First-principles data

* ordered Sn0.25Ge0.75 (#115), (110) in-plane biaxial strain of +1%: PBE cell volume per atom 27.8 Å^3/atom
* Nb (#229), (001) in-plane biaxial strain of +2%: MEAM (force field) cell volume per atom 18.3 Å^3/atom; vs experimental value: unstrained Nb (Im-3m): volume = 18.07 Å³/atom (diffraction)